First-principles data

[optB88-vdW] triclinic InGa2Al3As4P2 (space group P1, no. 1) (remark: doubtful: it includes the strain energy of another functional's geometry): formation enthalpy = -0.47 eV per atom
[GGA-PBE] orthorhombic MgCdZnS2O (space group Cmc2_1, no. 36): formation enthalpy = -1.18 eV per atom
[PW91] WC-type vanadium nitride, C_N center, 12.5% C doping (remark: doubtful): electronic DOS in a window of about ±0.4 eV centered on the Fermi energy = 0.351 states/eV per atom
[GGA-PBEsol] CoNi4Al2Si3 (space group Amm2): electronic DOS in a window of about ±0.4 eV centered on the Fermi energy = 0.392 states/eV per atom
[HSEsol] hexagonal ordered In0.5Ga0.5Se (space group P6_3mc, no. 186), 2D sheet, 1 monolayer: theoretical Eg (direct) = 2.502 eV
[DFT-LDA] cubic CdO (cadmium oxide) (space group F-43m, no. 216), (110)-oriented surface, 10.6 Å thin film: theoretical band gap = 0.38 eV [measured: bulk CdO (Fm-3m): optical gap 2.1 eV (mostly optical values, may exceed electronic gap)]
[r2SCAN+rVV10] nickeline (nickel arsenide) (space group P6_3/mmc, no. 194), (10-10)-oriented surface, 15.6 Å thin film: vacuum work function = 5.07 eV
[r2SCAN meta-GGA] half-Heusler ScNiSb, Sb_i (q = 0) center, 24 atoms per supercell: theoretical largest gap near EF = 0.255 eV, theoretical energy of the lowest unoccupied state relative to the highest occupied state = 0.000 eV [measured: undoped ScNiSb (F-43m): band gap 0.38 eV (Arrhenius fit of resistivity)]
[GGA-PBEsol] orthorhombic BaCaAu2Si2 (space group Pmm2, no. 25): electronic DOS in a window of about ±0.4 eV centered on the Fermi energy = 0.564 states/eV per atom
[DFT-LDA] ScAlO3 (space group R3c), (11-20) surface, 5.1 Å film: valence band maximum below the vacuum level = 6.79 eV
[HSE06@PBE] rhombohedral ZnSiN2 (zinc silicon nitride) (space group R3m, no. 160): theoretical band gap = 2.20 eV
[PET-MAD-S 1.6 (machine-learned potential)] Au4NI (space group I-4m2), (100) surface, 3.6 Å film: specific surface energy = 0.49 J m-2
[GGA-PBE] trigonal PdAuSn2 (space group P-3m1, no. 164), (11-20)-oriented surface, 6.2 Å thin film: vacuum work function = 4.03 eV
[DFT-LDA] trigonal Ti2ZrCN2 (space group P3m1, no. 156): electronic DOS in a window of about ±0.4 eV centered on the Fermi energy = 0.363 states/eV per atom
[DFT-LDA] rock salt hafnium nitride, (001)-oriented surface, 4.5 Å thin film: electronic DOS in a window of about ±0.2 eV centered on the Fermi energy = 0.483 states/eV per atom
[BLYP] tetragonal CuO (cupric oxide) (space group P4_2/mmc, no. 131), (101)-oriented surface, 7.6 Å thin film: electronic DOS in a window of about ±0.2 eV centered on the Fermi energy = 0.700 states/eV per atom